Computed values

- trigonal Th2AsON in P3m1: HSE06 calculated least direct gap 1.72 eV, calculated band gap with spin-orbit coupling 1.37 eV
- tetragonal Rb4SiS4 in P4_2/nmc: HSE06 calculated least direct gap 3.85 eV, calculated band gap with spin-orbit coupling 3.83 eV
- BaFeTeO6 in C2: r2SCANh calculated least direct gap 1.82 eV, calculated band gap with spin-orbit coupling 1.73 eV, density 5.22 g/cm³, energy above competing phases 16 meV/atom
- orthorhombic LiGe3P3 in Pmc2_1: r2SCAN calculated least direct gap 1.52 eV
- tetragonal Zn5TeS4 in I-4m2: HSE06 calculated least direct gap 2.25 eV, calculated band gap with spin-orbit coupling 2.01 eV
- tetragonal DyAsO4 in I4_1/amd: HSE06 (remark: 4f levels left out) calculated least direct gap 6.12 eV
- triclinic LiMoS2 in P-1: HSE06 calculated least direct gap 1.64 eV
- tetragonal Ba3Er2O5Te in P4/mmm: HSE06 (remark: 4f levels left out) calculated least direct gap 3.07 eV, calculated band gap with spin-orbit coupling 2.81 eV
- monoclinic YCuW2O8 in P2/c, non-spin-polarized: HSE06 calculated least direct gap 2.62 eV, density 7.21 g/cm³
- tetragonal Be2SnGeP4 in I-4: HSE06 calculated least direct gap 1.85 eV, calculated band gap with spin-orbit coupling 1.59 eV
- tetragonal Ba3Sn2 in P4_32_12: HSE06 calculated least direct gap 0.94 eV, calculated band gap with spin-orbit coupling 0.73 eV
- antiperovskite Sr3SnO in Pm-3m: HSE06 calculated least direct gap 0.16 eV, calculated band gap with spin-orbit coupling 0.00 eV
- orthorhombic BaNiF4 in Cmc2_1: HSE06 calculated least direct gap 6.18 eV, calculated band gap with spin-orbit coupling 6.13 eV
- PbFCl-type LaSeF in P4/nmm: HSE06 calculated least direct gap 1.99 eV, calculated band gap with spin-orbit coupling 1.82 eV; vs measured: band gap 2.2 eV, band gap 2.3 eV (powder, diffuse reflectance)
- Bi2InS4I in C2/m: HSE06 calculated least direct gap 2.14 eV
- orthorhombic Na2UO2(BO3) in Cmcm: HSE06 calculated least direct gap 3.57 eV, calculated band gap with spin-orbit coupling 3.35 eV, density 5.37 g/cm³, energy above competing phases -14 meV/atom